Computed values

Ag$_3$AsSe$_4$ in P-43m / GGA-PBEsol / K$_0$: 58 GPa
monoclinic I4 Li1 Rb2 Tl1 in P2/m, monoclinic / DFT-LDA / speed of sound (shear waves, polycrystal): 1.258 km s⁻¹ / Debye temperature from elastic constants: 124.5 K
Ba$_2$CaSb$_2$Sc in P-4m2 / optB88-vdW / elastic tensor component C$_{33}$: 33.14 GPa / elastic tensor component C$_{44}$: 8.03 GPa / Voigt-Reuss-Hill Poisson ratio ν$_{VRH}$: 0.295
BiLuO$_3$ in R-3, at p = 8 GPa / TASK / calculated lowest direct band-gap energy E$_{dir}$: 3.654 eV
ordered Sn$_{0.25}$Si$_{0.375}$Ge$_{0.375}$ in Pm, +2% [001] uniaxial strain, lateral dimensions fixed / HSE / calculated lowest direct band-gap energy E$_{dir}$: 0.405 eV
WTi4 in C2/m / vdW-DF2 / heat of formation: 0.00 eV atom⁻¹
ordered Hf$_{0.25}$Ti$_{0.75}$C in Cmmm / PET-OMat-S (machine-learned potential) / frequency of the lowest Γ-point optical mode (negative values denote imaginary frequencies): 186.6 cm-1
ordered Ga$_{0.2}$Al$_{0.8}$N in I-4 / r2SCAN+SOC / calculated band gap: 3.96 eV
CuAu-ordered GaAlN2 in P-4m2, at 10 GPa / GGA-PBEsol / cell volume per atom: 10.4 Å³/atom
L12 TiAl3 in Pm-3m / r²SCAN / cell volume per atom: 15.5 Å³/atom
Al$_3$Rh$_2$Ru in P4/mmm / HSE / K$_0$: 220 GPa
AlMgY in Imma, keeping the CaMgAl lattice / GGA-PBEsol / near-Fermi-level density of states (DOS, window half-width ≈ 0.2 eV): 0.881 states/eV per atom / direction-averaged Drude plasma frequency: 3.897 eV / (ρλ)_avg over directions: 14.33 10⁻¹⁶ Ω m²
MnP-type NiSi in Pnma, +4.5% biaxial strain in the (001) plane / HSE / calculated band gap: 0.00 eV [measured: unstrained NiSi (Pnma): band gap 0 eV (metallic, no gap)]
Ag$_2$CdLa in R-3m / PET-OMAD-S (machine-learned potential) (remark: without LO-TO splitting) / maximum zone-center phonon frequency (no LO-TO splitting): 133 cm-1
ordered Mg$_{0.5}$Cd$_{0.5}$Ag in Fm-3m / r²SCAN / cell volume per atom: 18.3 Å³/atom [measured: volume 18.29 Å³/atom (diffraction)]
CuNi$_3$ in P4/mmm / r²SCAN / near-Fermi-level density of states (DOS, window half-width ≈ 0.2 eV): 0.962 states/eV per atom / average Fermi velocity: 3.039 10⁵ m/s / spin polarisation near the Fermi level: -67.38 % / maximum spin magnetic moment on a single atom: 0.777 Bohr magnetons
FePbF6 in Fm-3m / r2SCAN+rVV10 / heat of formation: -2.38 eV atom⁻¹
BiSbTi$_2$Zr$_2$ in I4mm / HSE / frequency of the lowest Γ-point optical mode (negative values denote imaginary frequencies): 75.34 cm-1
Ag$_2$Au$_2$InLa in Imm2 / r2SCAN+D3(BJ) (remark: doubtful: it includes the strain energy of another functional's geometry) / heat of formation: -0.44 eV atom⁻¹
AlSi in P2$_1$/m / r²SCAN / near-Fermi-level density of states (DOS, window half-width ≈ 0.2 eV): 0.302 states/eV per atom / average Fermi velocity: 11.89 10⁵ m/s / direction-averaged Drude plasma frequency: 9.136 eV / (ρλ)_avg over directions: 8.286 10⁻¹⁶ Ω m²
AlCu$_4$GaS$_6$ in Cm, biaxially strained by +2.4% in the (001) plane, cell otherwise fixed / PET-OMAD-S (machine-learned potential) / frequency of the lowest Γ-point optical mode (negative values denote imaginary frequencies): 64.16 cm-1
Se$_2$Si in Ibam, at p = 6 GPa / rVV10 / frequency of the lowest Γ-point optical mode (negative values denote imaginary frequencies): 93.25 cm-1
Ag2ZnSe4 in I41/a, on the lattice of Ag2CdSe4 / r²SCAN / near-Fermi-level density of states (DOS, window half-width ≈ 0.4 eV): 0.351 states/eV per atom
SeTe$_2$ in P6$_3$mc, uniaxial [1-100] strain of +1% / HSE06+D3 (remark: without LO-TO splitting) / maximum zone-center phonon frequency (no LO-TO splitting): 209 cm-1